DFT results

| compound | space group | case | expt. | method | remark | result |
|---|---|---|---|---|---|---|
| Sc2InN3 | Pmmm | neutral N vacancy (site 4 of 4), 48-atom cell | - | LDA | - | theoretical widest DOS gap near the Fermi level EF 0.466 eV; theoretical energy separation between the highest filled and lowest empty states 0.000 eV |
| BiInO4 | No. 13 | - | - | B3LYP | - | theoretical widest DOS gap near the Fermi level EF 1.568 eV; theoretical energy separation between the highest filled and lowest empty states 1.568 eV |
| Zn5Mg3Se4Te4 | No. 6 | Br_Te defect (site 3 of 4), 1 in 8 | - | HSE06 | - | theoretical widest DOS gap near the Fermi level EF 1.912 eV; theoretical energy separation between the highest filled and lowest empty states 0.000 eV |
| MgHgSe2 | P1 | - | - | HISS | - | theoretical widest DOS gap near the Fermi level EF 2.066 eV; theoretical energy separation between the highest filled and lowest empty states 2.066 eV |
| AlNiLa3S7 | No. 173 | P_S defect (site 3 of 3), 1 in 28 | - | vdW-DF2 | not the ground state; doubtful | theoretical widest DOS gap near the Fermi level EF 0.227 eV |
| OII-HfO2 | - | Co_Hf defect, 12.5% Co | undoped HfO2 (monoclinic, P21/c): band gap 5.8 eV | GW (G0W0@r2SCAN) | doubtful: the cells may be in different spin or electronic states, so their differences needn't come from the stated change | theoretical widest DOS gap near the Fermi level EF 2.147 eV; theoretical energy separation between the highest filled and lowest empty states 1.339 eV |
| Ca2AlGeP | P-1 | In substituting for Al, 1 in 6 | - | r2SCAN | - | theoretical widest DOS gap near the Fermi level EF 0.293 eV; theoretical energy separation between the highest filled and lowest empty states 0.293 eV |
| Te4O9 | R-3 | Mg substituting for Te (6-fold site), 1 in 8 | - | r2SCAN+rVV10 | - | theoretical widest DOS gap near the Fermi level EF 2.037 eV; theoretical energy separation between the highest filled and lowest empty states 0.000 eV |
| Al2TaNbO8 | Cm | N substituting for O (site 8 of 8), 12.5% N | - | HSE06 | - | theoretical widest DOS gap near the Fermi level EF 2.446 eV; theoretical energy separation between the highest filled and lowest empty states 2.446 eV; total magnetic moment per cell 1 μB; maximum atom-resolved spin moment 0.594 μB |
| corundum-type In2O3 | R-3c | - | band gap 3.0 eV (corundum type, approximate) | HSE06 | - | theoretical widest DOS gap near the Fermi level EF 2.780 eV; theoretical energy separation between the highest filled and lowest empty states 2.780 eV |
| In2Ba2O5 | No. 12 | K_Ba defect, 25% K | In2Ba2O5 (Ima2): optical gap 2.94 eV (at an unstated temperature, by diffuse reflectance spectroscopy, on a polycrystal) | r2SCAN+rVV10 | - | theoretical widest DOS gap near the Fermi level EF 1.152 eV; theoretical energy separation between the highest filled and lowest empty states 1.152 eV |
| PtGa2In6O8 | No. 225 | - | - | HSE06 | - | theoretical widest DOS gap near the Fermi level EF 1.594 eV; theoretical energy separation between the highest filled and lowest empty states 1.594 eV |
| SnZrHfSe6 | - | 2D form | - | HSE06 | doubtful | theoretical widest DOS gap near the Fermi level EF 0.832 eV |
| Sr2NH | R-3m | - | - | HSE06 | - | theoretical widest DOS gap near the Fermi level EF 2.764 eV; theoretical energy separation between the highest filled and lowest empty states 2.764 eV |
| ZnCd5S3Te3 | No. 8 | - | - | SCAN+rVV10 | - | theoretical widest DOS gap near the Fermi level EF 0.919 eV; theoretical energy separation between the highest filled and lowest empty states 0.919 eV |
| GeSi7 | P2/c | P substituting for Ge, 1 in 4 | - | r2SCAN | - | theoretical widest DOS gap near the Fermi level EF 0.736 eV; theoretical energy separation between the highest filled and lowest empty states 0.000 eV |